First-principles data

r2SCAN+U gives erbium vanadium oxide (Er2VO5) (Pnma) a crystal density of 7.53 g/cc and an energy above the convex hull of competing phases of -4 meV atom⁻¹. DFT-HSE06 predicts that GeSiB6 (Imma) has a heat of formation of -0.02 eV/atom. Boltzmann equation in PET-MAD, on a structure that the potential relaxed and DFT didn't gives barium ruthenium platinum arsenide (BaRu3PtAs12) (R-3) (temperature: 300, grain: 50) a mean lattice thermal conductivity κL at room temperature (BTE, machine learning potential) of 11.28 W/mK, a BTE-calculated κ_latt in the direction of easiest heat flow at room temperature (ML interatomic potential) of 11.94 W/mK, a phonon thermal conductivity κph in the direction where it is lowest, from the Boltzmann equation with an ML potential at room temperature of 10.95 W/mK, a max-to-min anisotropy ratio of the phonon thermal conductivity at room temperature from BTE calculations with a machine-learned force field of 1.09, a mean phonon thermal conductivity κph at room temperature for isotopically pure material (Boltzmann transport, machine-learned force field) of 11.40 W/mK and a mean ratio of phonon linewidth to phonon frequency at room temperature from the Boltzmann equation with MLIP force constants of 0.33 %. DFT-r2SCAN gives the (01-12) surface plane of BeSi6C6 (P-3m1) an E_vac − E_VBM of 4.47 eV. TASK predicts that BeSiSb2 (Pmma) has a calculated min. direct gap minus Eg (TASK mGGA) of 0.00 eV. Boltzmann equation in r2SCAN predicts that Zn2Ge3O8 (P4332) has a ratio of coherence conductivity κc to total lattice thermal conductivity κL at room temperature (BTE with the r2SCAN functional) of 4.65 %, a κL,max/κL,min at room temperature (r2SCAN, BTE) of 1.00, a smallest eigenvalue of the κL tensor at room temperature (r2SCAN-BTE) of 10.97 W/mK, an average frequency-normalised phonon linewidth at room temperature (Boltzmann transport, r2SCAN) of 1.44 % and an avg. lattice thermal conductivity (LTC) at room temperature with the r2SCAN meta-GGA of 11.0 W/mK. In the lab, MoO3 (Pnma) shows a formation enthalpy of -755.3 kJ/mol (298 K). r2SCAN+U gives molybdic oxide (Pc) a heat of formation of -1.90 eV/atom. DFT-r2SCAN predicts that BaAg2SiTe4 (I-42m) has a heat of formation of -0.63 eV/atom. DFT-r2SCAN gives GeSi11C12 (P-4m2) a magnetic moment per atom of 0.00 Bohr magnetons per atom. DFT-r2SCAN gives the (100) surface of MgIn2I4 (P42/mbc) a γ_surf of 0.05 J/m^2. DFT-r2SCAN gives the (01-18) surface plane of Ta2Li2TeO9 (R3c) a γ_surf of 1.30 J/m^2. r2SCAN, for the best-conducting or the mean polarisation predicts that lithium titanium nitride (Li2Ti3N4) (R-3m) has a lowest plasmon energy ħω_p (highest-conductivity or averaged polarization) of 1.89 eV. a learned potential gives FeCoNi2 (P4/mmm) (pair: Co Ni) a lowest two-atom swap energy from a machine-learned potential (MLIP-relaxed cells, no DFT relaxation) of 0.01 eV and an energy above the parent crystal of the most favorable other chemical ordering, from a machine-learning interatomic potential in cells optimized by it and not by DFT (smallest cells, or any if clearly below the parent) of -1 meV atom⁻¹. DFT-r2SCAN predicts that VNiH3 (Cmcm) (no spin) has a crystal density of 5.76 g/cc, an atomization energy per atom of 3.34 eV/atom and a density of states at the Fermi energy of 0.358 per eV per atom. r2SCAN+rVV10 gives the (21-30) surface of Ba3MgTe2S3 (P-62m) (remark: may be polar) a γ_surf of 0.51 J/m^2. In experiments on PbCN2 (Pna21), the volume is 15.75 Å³/atom (diffraction). optB86b-vdW predicts that lead cyanamide (R-3m) has a cell volume per atom of 17.3 Å³/atom.